| crystal | space group | method | remark | ε_s | measured |
|---|---|---|---|---|---|
| YSc₂InN₄ | I4/mmm | DFT-PBEsol | doubtful | 118.9 | - |
| Ba₄TiSn₃O₁₂ | Im-3m | DFT-PBE | - | 45.5 | - |
| ilmenite magnesium metatitanate | - | DFT-PBEsol | - | 18.7 | static permittivity 17.5 (298 K) |
| tin(IV) sulfide | P4₂/nmc | r²SCAN+D3(BJ)-ATM | - | 9.9 | SnS2 (P-3m1): static permittivity 6.2 (along c) |
| Mg4S3Te | Pm | DFT-PBEsol | - | 7.6 | - |
| ZnRh2O4 | Fd-3m | DFT-PBEsol | doubtful | 12.7 | - |
| Zn₅S₄Se | Cm | DFT-PBEsol | - | 9.3 | - |
| Mg₄AsCl₅ | P-62m | DFT-PBEsol | - | 10.1 | - |